Q: What does HSE06 give for Ba₃Be₃As₂PH₃ in R3 ((101̄0) biaxial strain, ε = +2.4%)?
A: The theoretical smallest valence-to-conduction band gap at the same k-point is 2.630 eV and the mean biaxial stress (tension positive) is 2.808 GPa.

Q: What does GW (G₀W₀@r2SCAN) give for Ga4BPAs4 in Imm2?
A: The theoretical smallest valence-to-conduction band gap at the same k-point is 0.876 eV.

Q: What does r2SCAN+rVV10 give for KRbSe₂O₈F₂ in P1 ((010) biaxial strain, ε = -3%)?
A: The theoretical smallest valence-to-conduction band gap at the same k-point is 3.550 eV.

Task: estimate the LDA result for CaOF in C2/m.
Answer: theoretical smallest valence-to-conduction band gap at the same k-point 4.066 eV

Q: What does evGW0@r2SCAN give for PdS₂O₅ in C2/c ((010) biaxial strain, ε = +2.4%)?
A: The theoretical smallest valence-to-conduction band gap at the same k-point is 3.415 eV.

Task: estimate the HSE06 result for Rb₂TeO₄ in I4/mmm.
Answer: theoretical smallest valence-to-conduction band gap at the same k-point 3.482 eV and harmonic average of the effective mass of holes over crystal directions 2.526 m₀

Task: estimate the HSE12s result for C₂As₂O₆S₂ in C2/c (at p = 6 GPa).
Answer: theoretical smallest valence-to-conduction band gap at the same k-point 2.767 eV and harmonic average of the effective mass of holes over crystal directions 0.779 m₀

Task: estimate the B1WC result for Sr₂GeO₄ in P2₁/c.
Answer: theoretical smallest valence-to-conduction band gap at the same k-point 5.208 eV

Task: estimate the DD-RSH-CAM result for ZnBr2 in P-3m1.
Answer: theoretical smallest valence-to-conduction band gap at the same k-point 5.460 eV

Q: What does PBEsol give for orthorhombic CdTiO₃ in Pnma?
A: The theoretical smallest valence-to-conduction band gap at the same k-point is 2.220 eV.
Measurements on it find a band gap of 2.8 eV (powder, diffuse reflectance).

Q: What does r2SCAN0 give for Cd₂Al₂Se₃Te₂ in P3̄m1 ((0001) biaxial strain, ε = +3%)?
A: The theoretical smallest valence-to-conduction band gap at the same k-point is 2.844 eV.

Q: What does HSE06 give for bixbyite In₂O₃ ((111) biaxial strain, ε = +0.75%)?
A: The theoretical smallest valence-to-conduction band gap at the same k-point is 2.518 eV.
Measurements on unstrained In2O3 (Ia-3) find a band gap of 2.7 eV.

Q: What does LDA give for C₁₀H₇N₃ in P1̄?
A: The theoretical smallest valence-to-conduction band gap at the same k-point is 2.215 eV.

Q: What does rev-vdW-DF2 give for C₆H₈S₄ in P1 (at p = 4 GPa)?
A: The theoretical smallest valence-to-conduction band gap at the same k-point is 1.928 eV.

Task: estimate the HSE06 result for Cu₄Zr₂Te₅S in Cm.
Answer: theoretical smallest valence-to-conduction band gap at the same k-point 0.818 eV

Q: What does HSE06 give for ecandrewsite (ZnTiO₃)?
A: The theoretical smallest valence-to-conduction band gap at the same k-point is 4.775 eV.
As measured, ZnTiO3 (R-3) has a band gap of 3.1 eV.

Q: What does HSE06 give for Sr2MgO2I2 in C2/m (+2% biaxial strain in the (001) plane)?
A: The theoretical smallest valence-to-conduction band gap at the same k-point is 4.527 eV, the E_strain is 5.009 meV/atom and the mean biaxial stress (tension positive) is 1.632 GPa.

Q: What does HSE06 give for CsCuBr₂I in I4/mmm (remark: doubtful)?
A: The theoretical smallest valence-to-conduction band gap at the same k-point is 0.717 eV.

Task: estimate the MGGAC result for Hg₂Zn₃S₄Se in I4̄m2.
Answer: theoretical smallest valence-to-conduction band gap at the same k-point 1.710 eV

Task: estimate the optB88-vdW result for W₃MoSe₆Te₂ in Pmm2.
Answer: theoretical smallest valence-to-conduction band gap at the same k-point 0.834 eV

Task: estimate the r2SCAN+D3(BJ) result for C₄₀H₂₄S₂ in P1̄ (at p = 1 GPa).
Answer: theoretical smallest valence-to-conduction band gap at the same k-point 0.807 eV
Experiment gives C40H24S2 (P-1) an optical gap of 1.81 eV (film, UV-vis absorption onset).

Task: estimate the SCAN0 result for Sn2Mg2SSe3 in P3m1 (on the lattice of Pb2Mg2SSe3).
Answer: theoretical smallest valence-to-conduction band gap at the same k-point 2.642 eV

Q: What does SCC-DFTB+LJ (tight binding) give for C31H27NO in P1 (+1.2% biaxial strain in the (100) plane)?
A: The theoretical smallest valence-to-conduction band gap at the same k-point is 2.300 eV.

Q: What does GW (G₀W₀@r2SCAN) give for orthorhombic BaSi₂ ((100) biaxial strain, ε = +3.6%)?
A: The theoretical smallest valence-to-conduction band gap at the same k-point is 1.517 eV.
In the lab, BaSi2 (Pnma) shows a smallest direct gap of 1.39 eV (film, 500 nm, 295 K, direct absorption edge from photocurrent spectrum).